Crystal; Symmetry; System; experiment; Functional; Remark; Result
HfCo₃B₂; R-3m; -; -; PBE; -; max. atomic spin moment m_s 0.000 μB
ZrCrN₂; P-3m1; -; -; HSEsol; not the ground state; max. atomic spin moment m_s 2.367 μB
Cr2Cl5; C2/c; -; -; r2SCAN; -; max. atomic spin moment m_s 3.355 μB
NaGdSSe; R3m; -1.5% (0001) biaxial strain; -; PBEsol; -; "max. atomic spin moment m_s 6.775 μB; energy relative to the unstrained structure 3.716 meV per atom; average in-plane stress (tensile positive) -1.610 GPa"
CrVO4-type PVO4; Cmcm; -3.6% uniaxial strain along [100]; unstrained PVO4 (Cmcm): ordered moment = 0.8 μB (for V, 2 K, neutron powder diffraction); r2SCAN; not the ground state; max. atomic spin moment m_s 1.888 μB
Rb₂MnSe₂; Ibam; sheared by +5.4% between the [010] and [100] axes; -; PBE; -; "max. atomic spin moment m_s 4.136 μB; energy relative to the unstrained structure 2.246 meV per atom; shear stress component 0.387 GPa"
CdGeCrO₄; Pnma; -; -; r2SCAN; -; max. atomic spin moment m_s 3.650 μB
K₃CoF₅; I4/mcm; -; -; r2SCAN; -; max. atomic spin moment m_s 2.690 μB
Mo3VS7Se; P3m1; -0.5% biaxial strain in the (0001) plane; -; HSE06; -; max. atomic spin moment m_s 1.157 μB
KCoGeO₄; Pna2₁; -; -; PBE+U; -; max. atomic spin moment m_s 3.030 μB
spinel CuCr₂S₄; -; at a pressure of 1.5 GPa; -; HSE06; -; max. atomic spin moment m_s 2.975 μB
In₂Ti₃VO₉; C2/m; -; -; r2SCAN; -; max. atomic spin moment m_s 1.000 μB